## MnVF6 [R-3]
M06-SX results
magnetic moment: 0.75 μB per atom

## AgFeSe$_{2}$ [No. 122], using the AgFeS$_{2}$ cell parameters
PBEsol results
magnetic moment: 0.00 μB per atom

## MoO$_{6}$TaV$_{2}$ [No. 146], at 5 GPa
PBEsol results
remark: doubtful: it relaxed to a cell whose proportions differ from the given one's by over 8%
magnetic moment: 0.30 μB per atom

## Ti2Te3 [R-3m]
rVV10 results
magnetic moment: 0.36 μB per atom

## Heusler Co$_{2}$MnSi [No. 225]
AM05 results
magnetic moment: 1.25 μB per atom
experiment: saturation moment per atom = 1.27 μB

## Heusler FeCo2Sn [Fm-3m]
HSE06 results
magnetic moment: 1.50 μB per atom
experiment: FeCo2Sn (Fm-3m): saturation moment per atom = 1.295 μB (film, 5 K, magnetometry)

## BaFe$_{2}$S$_{6}$Sr [No. 225]
HSE06 results
magnetic moment: 0.95 μB per atom

## FeIr$_{7}$ [No. 225]
AM05 results
remark: not the ground state
magnetic moment: 0.42 μB per atom